Calculated properties

BaSe₄SnZn (Fdd2)
functional: DFT-r2SCAN
crystal density: 4.94 g/cm³
expt.: BaSe4SnZn (orthorhombic): density 5.081 g/cm³ (calculated from X-ray cell)

Be₃Fe (Pm-3m), without spin polarization
functional: DFT-r2SCAN
compression modulus: 172 GPa

Cu3FeSc2Rh2O9 (P-6m2)
functional: r2SCAN+U
modulus of rigidity (G): 50 GPa
Young's modulus (Y): 136 GPa

AgInS₄Zn₂ (P-3m1)
functional: r2SCANh
computed minimum direct band gap: 1.19 eV
crystal density: 4.84 g/cm³
signed distance to the hull of all other phases (positive above): 35 meV/atom

InNbO₃ (P-1)
functional: DFT-r2SCAN
volume: 14.3 Å³ per atom

AlTaWO7 (P-1)
functional: r2SCAN+rVV10
formation enthalpy: -2.78 eV atom⁻¹

Fr₃IO (Pm-3m), (110) surface plane
functional: DFT-r2SCAN
γ_surf: 0.13 J/m2

3R-CuGaO₂
functional: DFT-r2SCAN
compression modulus: 175 GPa
expt.: bulk modulus 202 GPa (delafossite, powder)

Ba₃O₉Sm₄ (R3)
functional: DFT-r2SCAN
ε_∞ (r2SCAN): 3.97

B₂TiW (Pmc2₁)
functional: DFT-PBEsol
magnetic moment per atom: 0.00 μB/atom

Nb3Cr2In (P63/mmc)
functional: DFT-r2SCAN
formation enthalpy: 0.11 eV atom⁻¹

alpha-NiS
functional: DFT-HSE06
computed minimum direct band gap: 2.54 eV

Ge₅OSe₄ (C2)
functional: r2SCAN+rVV10
crystal density: 5.16 g/cm³
signed distance to the hull of all other phases (positive above): 59 meV/atom
cohesive energy per atom: 3.82 eV atom⁻¹

Fr4HgSb2 (R-3m), (10-17) surface
functional: r2SCAN+rVV10
γ_surf: 0.23 J/m2

Fe₂GeO₅ (Pmc2₁)
functional: DFT-HSE06
signed distance to the hull of all other phases (positive above): 76 meV/atom

Co₈Cu₃MgO₁₆ (C222)
functional: r2SCAN+U
formation enthalpy: -1.27 eV atom⁻¹

Ag₃As₅Ru₂ (Pnma)
functional: r2SCAN+rVV10
magnetic moment per atom: 0.00 μB/atom

Cs₂Fe₂HfO₁₁P₂ (R32)
functional: r2SCAN+U
compression modulus: 81 GPa

Pb3(PO4)2 (P3)
functional: r2SCANh
remark: the crystal is unstable
reaction energy for loss of solid PbO: 0.71 eV per formula unit of PbO

Na2Mn(SO4)2·2H2O (P21/c)
functional: r2SCAN+U
magnetic moment per atom: 0.00 μB/atom

InO₃Sb (P2₁)
functional: r2SCAN+rVV10
crystal density: 6.29 g/cm³
signed distance to the hull of all other phases (positive above): 6 meV/atom
cohesive energy per atom: 4.47 eV atom⁻¹

GeMnN₂ (Pmc2₁)
functional: DFT-r2SCAN
volume: 11.7 Å³ per atom

Ag4TeO5 (I-4m2), (211) surface
functional: DFT-r2SCAN
remark: may be polar
γ_surf: 0.63 J/m2

Al₄CuNi₃ (P4/mmm), (110) surface plane, without spin polarization
functional: DFT-r2SCAN
γ_surf: 1.60 J/m2

MnS₄ScTi (Imma)
functional: DFT-r2SCAN
volume: 20.3 Å³ per atom

AcLa₂MnO₃PTe (P4/nmm), transition: Néel
functional: r2SCAN fit to orders
Néel temperature in the mean-field approximation from a fit to the energies of magnetic configurations: 1520 K
Curie–Weiss temperature Θ_CW from exchange parameters fitted to magnetic orderings: -2760 K
magnon bandwidth from energy mapping: 178 meV
magnon velocity v_m by energy-mapping analysis: 51.4 km/s

GeS₂ (F222)
functional: DFT-HSE06
computed minimum direct band gap: 3.75 eV
crystal density: 1.40 g/cm³
signed distance to the hull of all other phases (positive above): 31 meV/atom
expt.: GeS2 (phase not stated): density 2.942 g/cm³

FeO₄Zr (P2₁/c)
functional: r2SCAN+U
magnetic moment per atom: 0.00 μB/atom

Fe3VO6 (Pna21)
functional: DFT-HSE06
computed minimum direct band gap: 1.66 eV

K4FeTe3 (P213)
functional: DFT-r2SCAN
volume: 38.8 Å³ per atom

BeMgSi (F-43m), (110) surface plane
functional: DFT-r2SCAN
γ_surf: 1.18 J/m2

In₄O₅W (P2₁/c)
functional: r2SCAN+rVV10
formation enthalpy: -1.55 eV atom⁻¹